Simulation summary

HSE12s run on W-Ir-Co compound WIr2Co (Amm2, #38) finished: net magnetic moment = 0.60 μB/atom
rVV10 run on L12 LaPd3 (Pm-3m) finished: formation energy = -0.81 eV/atom
DFT-r2SCAN run on D019 Ti3In (P63/mmc) finished: lattice constant a = 5.903 Å, lattice constant c = 4.774 Å, density = 5.958 g/cm³, mean distance to the nearest neighbour = 2.930 Å, shortest distance from Ti to its first shell of neighbours = 2.926 Å, longest distance from Ti to its first shell of neighbours = 2.970 Å; vs observed: a = 5.92 Å (D0_19 (Ni3Sn type), 298 K, X-ray diffraction)
DFT-PBEsol run on Mn-Fe-Pt-Ni compound Mn4FePtNi4 (P4mm, #99), +1.6% biaxial strain in the (001) plane finished: lattice constant a = 2.940 Å, lattice constant c = 14.04 Å, density = 9.652 g/cm³, mean distance to the nearest neighbour = 2.482 Å, shortest distance from Pt to its first shell of neighbours = 2.556 Å, longest distance from Pt to its first shell of neighbours = 2.951 Å
DFT-r2SCAN run on Cd2Hg2STe3 (P3m1, #156) finished: lattice constant a = 4.532 Å, lattice constant c = 14.81 Å, density = 6.560 g/cm³, mean distance to the nearest neighbour = 2.732 Å, shortest distance from Hg to its first shell of neighbours = 2.696 Å, longest distance from Hg to its first shell of neighbours = 2.851 Å
r²SCAN+rVV10 run on CuCoSe2 (copper cobalt selenide) (P-4m2, #115) (remark: not the ground state) finished: density of states within about 0.2 eV of the Fermi level = 0.656 states/eV per atom, mean Fermi velocity = 3.085 10⁵ m/s, spin polarisation near the Fermi level = -16.43 %, largest spin moment on one atom = 2.181 μB
PET-OMat-S+D3(BJ) (machine-learned potential) run on PbZnTe2 (lead zinc telluride) (R3m, #160) (remark: without LO-TO splitting) finished: highest zone-center phonon frequency = 201 cm-1
DFT-HSE06 run on Ta-Pd compound Ta3Pd (Cmmm, #65), at 4 GPa finished: computed band gap = 0.00 eV
HSE06+D3 run on SrPbCl6 (R-3m) finished: computed band gap = 2.25 eV
SCAN run on CrVO4-type gallium orthophosphate, on the lattice of AlPO4 finished: computed band gap = 4.36 eV; vs observed: unstrained GaPO4 (P3121): band gap = 7.1 eV
HSE12 run on titanium nitride bromide (R-3m, #166), +1.5% biaxial strain in the (0001) plane finished: computed smallest direct gap = 2.737 eV
DFT (LDA) run on 1T-tantalum(IV) sulfide finished: volume = 17.6 Å³/atom; vs observed: TaS2 (Fmm2): volume = 35.06 Å³/atom (diffraction)
PBEsol+DMFT run on CoPtAs (cobalt platinum arsenide) (F-43m, #216), on the lattice of CoNiAs finished: largest lasting moment of a d shell in the paramagnet = 0.207 μB, largest instantaneous moment of a d shell = 1.351 μB, mass enhancement of the quasiparticles = 1.352
HSE06+D3 run on chloroform (P63, #173), at 3 GPa finished: lattice constant a = 5.714 Å, lattice constant c = 6.201 Å, density = 2.261 g/cm³, mean distance to the nearest neighbour = 1.480 Å
DFT-PBEsol run on Ta-Tc-Ir-Al compound TaTcIrAl (F-43m, #216) finished: density of states within about 0.4 eV of the Fermi level = 0.083 states/eV per atom
rev-vdW-DF2 run on Ti6P3Se4S2 (C2/m, #12) finished: volume = 18.4 Å³/atom
PET-OMat-S (machine-learned potential) run on Cr2CN (P-6m2, #187) finished: volume = 8.3 Å³/atom
DFT-PBEsol run on Cd-Y compound CdY (Pm-3m, #221) finished: elastic constant C44 = 47.20 GPa, Poisson's ratio (Hill average) = 0.301, longitudinal speed of sound in a polycrystal = 3.944 km/s, transverse speed of sound in a polycrystal = 2.104 km/s, elastic Debye temperature = 239.4 K
GAM run on SeO2 (Pmc21) finished: mean electron effective mass = 1.30 m_e
DFT-PBEsol run on SrTiIrAl (F-43m) (remark: doubtful: the gap is so narrow that the bands may be inverted) finished: hole mass (harmonic mean over directions) = 0.439 m_e
r²SCAN+D3(BJ) run on C6F8O4 (P-1, #2), at 4.5 GPa finished: lowest optical phonon at the zone centre (negative if imaginary) = 78.01 cm⁻¹
PBEsol+DMFT run on Mn2Pd5Cu (I4/mmm) finished: computed band gap = 0.00 eV
rSCAN run on cubic perovskite potassium niobium oxide, +2% uniaxial strain along [001] finished: median energy of the optical transitions = 5.456 eV
DFT-PBEsol run on rhombohedral calcium uranate finished: volume = 12.5 Å³/atom